Computed values

When KSbSe2 (P-1) is measured, the volume is 30.48 Å³/atom (diffraction). PET-MAD-S 1.6 (machine-learned potential) gives KSbSe2 in P2/c an average volume per atom of 33.2 Å³/atom.

GW (G0W0 from PBEsol) predicts that Y3AlN4 in Pm has a calculated minimum direct band gap of 2.479 eV.

LAK predicts that ReRu in R-3m (remark: doubtful: it includes the strain energy of another functional's geometry) has an energy relative to the P-3m1 phase of 96.19 meV/atom.

PBEsol gives ScAlN2 in P4/mmm a ΔHf of -1.59 eV atom⁻¹.